{"formula": "LaCsNF", "sg": "R3m", "case": "-3% axial strain in the [11-20] direction", "xc": "PBE", "lattice constant c [Å]": 21.64, "density [g/cm³]": 5.557, "mean distance to the nearest neighbour [Å]": 2.653, "shortest distance from La to its first shell of neighbours [Å]": 2.386, "longest distance from La to its first shell of neighbours [Å]": 2.415, "mean transverse strain [%]": 0.884}
{"formula": "CuSnO2", "sg": "P4mm", "case": "-1.5% uniaxial strain along [100]", "xc": "PBE+D3(BJ)", "lattice constant c [Å]": 4.074, "density [g/cm³]": 5.918, "mean distance to the nearest neighbour [Å]": 2.023, "shortest distance from Sn to its first shell of neighbours [Å]": 2.249, "longest distance from Sn to its first shell of neighbours [Å]": 2.265, "mean transverse strain [%]": 0.686}
{"formula": "CdLiPO4", "sg": "I-4", "case": "(110) in-plane biaxial strain of -1.6%", "xc": "PBE", "lattice constant c [Å]": 7.485, "density [g/cm³]": 3.750, "mean distance to the nearest neighbour [Å]": 1.712, "shortest distance from Cd to its first shell of neighbours [Å]": 2.221, "longest distance from Cd to its first shell of neighbours [Å]": 2.225, "strain normal to the (110) plane [%]": 1.692}
{"formula": "GeSi5N8", "sg": "I-4", "case": "(110) in-plane biaxial strain of +3%", "xc": "PBE", "lattice constant c [Å]": 6.782, "density [g/cm³]": 3.678, "mean distance to the nearest neighbour [Å]": 1.775, "shortest distance from Si to its first shell of neighbours [Å]": 1.744, "longest distance from Si to its first shell of neighbours [Å]": 1.815, "strain normal to the (110) plane [%]": -1.636}
{"formula": "Ba2GaTaO6", "sg": "P4/mmm", "case": "+2.4% biaxial strain in the (100) plane", "xc": "PBEsol", "lattice constant c [Å]": 8.347, "density [g/cm³]": 7.617, "mean distance to the nearest neighbour [Å]": 2.142, "shortest distance from Ga to its first shell of neighbours [Å]": 1.977, "strain normal to the (100) plane [%]": -1.365}
{"formula": "NiAs-type PtSn", "sg": "P63/mmc", "case": "-1% uniaxial strain along [11-20]", "xc": "PBE", "lattice constant c [Å]": 5.513, "density [g/cm³]": 12.49, "mean distance to the nearest neighbour [Å]": 2.768, "shortest distance from Sn to its first shell of neighbours [Å]": 2.779, "longest distance from Sn to its first shell of neighbours [Å]": 2.781, "mean transverse strain [%]": 0.445, "experimental value": "unstrained PtSn (NiAs type, P63/mmc): a = 4.1, c = 5.42 Å; unstrained PtSn (niggliite, nickeline group, P63/mmc): density 13.18 g/cm³"}
{"formula": "LaKTe2", "sg": "R-3m", "case": "-3% axial strain in the [1-100] direction", "xc": "PBEsol", "lattice constant c [Å]": 24.42, "density [g/cm³]": 4.847, "mean distance to the nearest neighbour [Å]": 3.259, "shortest distance from K to its first shell of neighbours [Å]": 3.488, "longest distance from K to its first shell of neighbours [Å]": 3.502, "mean transverse strain [%]": 0.947, "experimental value": "unstrained LaKTe2 (R-3m): a = 4.666, c = 24.411 Å (diffraction)"}
{"formula": "MoWO6", "sg": "I4/mmm", "case": "(100) in-plane biaxial strain of +0.75%", "xc": "PBEsol", "lattice constant c [Å]": 15.33, "density [g/cm³]": 5.638, "mean distance to the nearest neighbour [Å]": 1.876, "shortest distance from W to its first shell of neighbours [Å]": 1.852, "longest distance from W to its first shell of neighbours [Å]": 1.942, "strain normal to the (100) plane [%]": -0.585}
{"formula": "TlPd5As", "sg": "P4/mmm", "case": "-2% axial strain in the [100] direction", "xc": "r2SCAN", "lattice constant c [Å]": 7.156, "density [g/cm³]": 11.66, "mean distance to the nearest neighbour [Å]": 2.592, "shortest distance from Pd to its first shell of neighbours [Å]": 2.476, "longest distance from Pd to its first shell of neighbours [Å]": 2.935, "mean transverse strain [%]": 0.850, "experimental value": "unstrained TlPd5As (P4/mmm): a = 4.001, c = 7.043 Å (powder XRD)"}
{"formula": "Pd8PI", "sg": "P-4", "case": "-2% axial strain in the [110] direction", "xc": "PBE", "lattice constant c [Å]": 5.972, "density [g/cm³]": 10.16, "mean distance to the nearest neighbour [Å]": 2.402, "shortest distance from Pd to its first shell of neighbours [Å]": 2.332, "longest distance from Pd to its first shell of neighbours [Å]": 2.427, "mean transverse strain [%]": 0.819}
{"formula": "Ga2SbBr", "sg": "P-6m2", "xc": "rev-vdW-DF2", "remark": "doubtful", "lattice constant c [Å]": 20.03}
{"formula": "Ti2SrPbO6", "sg": "P4mm", "case": "+1.5% axial strain in the [110] direction", "xc": "PBE", "remark": "doubtful", "lattice constant c [Å]": 8.069}
{"formula": "PbF4", "sg": "I4/mmm", "xc": "PBE+D3(BJ)", "remark": "doubtful", "lattice constant c [Å]": 8.228, "experimental value": "a = 4.247, c = 8.028 Å"}
{"formula": "Ta4N5", "sg": "I4/m", "case": "(110) in-plane biaxial strain of -2%", "xc": "PBEsol", "lattice constant c [Å]": 4.177, "density [g/cm³]": 13.63, "mean distance to the nearest neighbour [Å]": 2.075, "shortest distance from N to its first shell of neighbours [Å]": 2.057, "longest distance from N to its first shell of neighbours [Å]": 2.219, "strain normal to the (110) plane [%]": 1.365, "experimental value": "unstrained Ta4N5 (tetragonal, I4/m): a = 6.84, c = 4.241 Å"}
{"formula": "TaBiBa2O6", "sg": "R-3", "case": "(10-10) in-plane biaxial strain of -1.5%", "xc": "PBEsol", "lattice constant c [Å]": 14.43, "density [g/cm³]": 8.181, "mean distance to the nearest neighbour [Å]": 2.166, "shortest distance from Ta to its first shell of neighbours [Å]": 1.988, "longest distance from Ta to its first shell of neighbours [Å]": 1.996, "strain normal to the (10-10) plane [%]": 1.518}
{"formula": "In2AgPdBa", "sg": "I4mm", "xc": "PBEsol", "remark": "doubtful", "lattice constant c [Å]": 11.87}
{"formula": "HgCdTe2", "sg": "P-4m2", "case": "(100) in-plane biaxial strain of +1%", "xc": "PBEsol", "lattice constant c [Å]": 6.555, "density [g/cm³]": 6.781, "mean distance to the nearest neighbour [Å]": 2.824, "shortest distance from Te to its first shell of neighbours [Å]": 2.820, "longest distance from Te to its first shell of neighbours [Å]": 2.834, "strain normal to the (100) plane [%]": -0.970}
{"formula": "Ga2MgGeN4", "sg": "I-4", "case": "(110) in-plane biaxial strain of -1.5%", "xc": "PBEsol", "lattice constant c [Å]": 8.962, "density [g/cm³]": 5.373, "mean distance to the nearest neighbour [Å]": 1.905, "shortest distance from Mg to its first shell of neighbours [Å]": 2.023, "longest distance from Mg to its first shell of neighbours [Å]": 2.033, "strain normal to the (110) plane [%]": 0.920}
{"formula": "layered perovskite TiSr2O4", "case": "(100) in-plane biaxial strain of +0.75%", "xc": "r2SCAN", "lattice constant c [Å]": 12.68, "density [g/cm³]": 4.957, "mean distance to the nearest neighbour [Å]": 2.118, "shortest distance from Ti to its first shell of neighbours [Å]": 1.936, "longest distance from Ti to its first shell of neighbours [Å]": 1.995, "strain normal to the (100) plane [%]": -0.421, "experimental value": "unstrained TiSr2O4 (I4/mmm): density 4.7 g/cm³; unstrained TiSr2O4 (tetragonal layered perovskite, I4/mmm): a = 3.886, c = 12.592 Å (reference powder diffraction card, X-ray diffraction)"}
{"formula": "rutile VO2", "sg": "P42/mnm", "case": "+1% axial strain in the [100] direction", "xc": "PBEsol", "lattice constant c [Å]": 2.801, "density [g/cm³]": 4.760, "mean distance to the nearest neighbour [Å]": 1.906, "shortest distance from V to its first shell of neighbours [Å]": 1.906, "longest distance from V to its first shell of neighbours [Å]": 1.922, "mean transverse strain [%]": -0.402, "experimental value": "unstrained VO2 (C4 (rutile type), P42/mnm): density 4.65 g/cm³; unstrained VO2 (VO2 (R), rutile, P42/mnm): a = 4.554, c = 2.85 Å"}
{"formula": "α-Si3N4", "sg": "P31c", "case": "-0.8% biaxial strain in the (10-10) plane", "xc": "PBE", "lattice constant c [Å]": 5.615, "density [g/cm³]": 3.151, "mean distance to the nearest neighbour [Å]": 1.733, "shortest distance from Si to its first shell of neighbours [Å]": 1.725, "longest distance from Si to its first shell of neighbours [Å]": 1.755, "strain normal to the (10-10) plane [%]": 0.513, "experimental value": "unstrained Si3N4 (alpha, P31c): a = 7.766, c = 5.6 Å; unstrained Si3N4 (α, P31c): density 3.2 g/cm³ (300 K)"}
{"formula": "RuCo2Pt3Ni2", "sg": "P4mm", "xc": "PBEsol", "remark": "doubtful", "lattice constant c [Å]": 14.43}
{"formula": "Ba2TiTaO6", "sg": "P4/mmm", "case": "+1% biaxial strain in the (100) plane", "xc": "PBE", "lattice constant c [Å]": 8.240, "density [g/cm³]": 7.269, "mean distance to the nearest neighbour [Å]": 2.185, "shortest distance from Ba to its first shell of neighbours [Å]": 2.805, "longest distance from Ba to its first shell of neighbours [Å]": 2.993, "strain normal to the (100) plane [%]": -0.585}
{"formula": "NiPd2IrGe2", "sg": "P-4m2", "case": "+2.4% axial strain in the [100] direction", "xc": "PBEsol", "lattice constant c [Å]": 6.334, "density [g/cm³]": 11.74, "mean distance to the nearest neighbour [Å]": 2.415, "shortest distance from Ge to its first shell of neighbours [Å]": 2.407, "longest distance from Ge to its first shell of neighbours [Å]": 2.720, "mean transverse strain [%]": -0.927}